First-principles data

Formula & Symmetry & System & Functional & Remark & Result & measured \\
\hline
ordered HgSe$_{0.8}$Te$_{0.2}$ & No. 119 & uniaxially strained by +0.5% along [100] & Stillinger-Weber (force field) & - & cell volume per atom 29.2 Å^3/atom & - \\
W3Ti4MoSi8 & Pm & +1.6% biaxial strain in the (010) plane, other dimensions held & r2SCAN meta-GGA & - & density of states within about 0.4 eV of the Fermi energy 0.608 states/eV per atom; strain energy 9.941 meV per atom; avg. in-plane stress (+ = tension) 6.597 GPa & - \\
TaCrN$_2$ & No. 44 & - & DFT (PBE) & - & cell volume per atom 9.7 Å^3/atom & - \\
Ti5Al2C3 & R-3m & - & rSCAN & doubtful: it includes the strain energy of another functional's geometry & formation energy -0.88 eV/atom & - \\
AgTe$_2$Se & No. 139 & uniaxially strained by -4.5% along [001] & SCAN & doubtful & density of states within about 0.2 eV of the Fermi energy 0.478 states/eV per atom; strain energy 12.70 meV per atom & - \\
WMo$_2$S$_6$ & - & free-standing 2D crystal & DFT (PBEsol) & - & electron affinity 4.09 eV & - \\
fcc gold & - & at 5 GPa & RPBE & - & calculated band gap 0.00 eV & Au (Fm-3m) at ambient pressure: band gap = 0 eV (a metal, no gap) \\
Mn$_3$Al & No. 225 & - & PET-OMat-S (machine-learned potential) & not the ground state & longitudinal wave velocity of the polycrystalline aggregate 5.997 km/s; polycrystalline transverse sound velocity 3.535 km/s; Θ$_D$ (elastic) 510.3 K & - \\
molybdenum trioxide & - & free-standing 2D crystal, isotropic in-plane strain of +2% & WC & - & electron affinity 6.61 eV & - \\
CsAu3O2 & P-3m1 & - & PET-MAD-S 1.6 (machine-learned potential) & doubtful: it relaxed to a cell whose proportions differ from the given one's by over 8%; without LO-TO splitting & highest phonon wavenumber at q = 0 (without LO–TO splitting) 537 cm^-1 & - \\
Sn$_4$Ge$_2$Se$_3$Te$_3$ & No. 10 & at 8 GPa & rVV10 & - & cell volume per atom 26.0 Å^3/atom & - \\
GaB5N6 & P-62m & -1.6% biaxial strain in the (11-20) plane & SevenNet-0+D3(BJ) (machine-learned potential) & doubtful: it relaxed to a cell whose proportions differ from the given one's by over 8% & cell volume per atom 10.1 Å^3/atom & - \\
C & Fd-3m & -1.5% biaxial strain in the (001) plane, other dimensions held & PBE+D4 & - & calculated band gap 4.02 eV & unstrained C (diamond, Fd-3m): band gap = 5.47 eV (300 K) \\
Ta$_4$TiN$_5$ & No. 187 & - & PET-OMat-S (machine-learned potential) & - & lowest zone-center optical phonon frequency (negative if imaginary) 74.24 cm^-1 & - \\
RbScRu$_2$O$_6$ & No. 121 & - & SevenNet-l3i5 (machine-learned potential) & without LO-TO splitting & highest phonon wavenumber at q = 0 (without LO–TO splitting) 630 cm^-1 & - \\
Tl2NiC2O6 & R-3 & - & PBE+U & - & lattice parameter a 4.958 Å; c-axis length 24.95 Å & - \\
ordered Hf$_{0.25}$Zr$_{0.75}$O$_2$ & No. 111 & (110) plane strained biaxially by -3%, remaining dimensions unchanged & PET-OMat-S (machine-learned potential) & - & strain energy 26.10 meV per atom; avg. in-plane stress (+ = tension) -13.07 GPa & - \\
simple cubic antimony & - & at 0.5 GPa & WC & - & elastic stiffness coefficient c$_{44}$ 10.84 GPa & - \\
zinc-blende indium phosphide & No. 216 & strained +2.4% in shear between [110] and [001] & r2SCAN meta-GGA & without LO-TO splitting & highest phonon wavenumber at q = 0 (without LO–TO splitting) 298 cm^-1 & unstrained InP (zinc blende (B3), F-43m): highest zone-centre phonon = 306.9 cm⁻¹ (confocal micro-Raman) \\
tungsten diselenide & - & free-standing 2D crystal, isotropic in-plane strain of +4% & HSE06 hybrid DFT & - & calculated min. direct gap 1.639 eV & - \\
Al$_3$As$_2$Sb & No. 119 & - & DFT (PBE) & - & lowest zone-center optical phonon frequency (negative if imaginary) 71.32 cm^-1 & - \\
GeSi$_5$ & No. 156 & - & DFT-LDA & - & cell volume per atom 19.9 Å^3/atom & - \\
ScCu$_2$PS$_2$ & No. 139 & - & DFT (PBEsol) & - & lattice parameter a 3.668 Å; c-axis length 15.82 Å; D$_{calc}$ 4.169 g cm⁻³; average nearest-neighbor distance ⟨d$_{NN}$⟩ 2.389 Å; minimum distance from S to its nearest neighbors 2.290 Å; largest S–ligand distance in the first coordination shell 2.583 Å & - \\
TaWCo$_6$ & No. 187 & uniaxially strained by +2.4% along [11$\bar{2}$0], zero transverse strain & PET-MAD-S 1.6 (machine-learned potential) & - & strain energy 8.485 meV per atom; uniaxial stress (+ tensile, − compressive) 9.615 GPa & - \\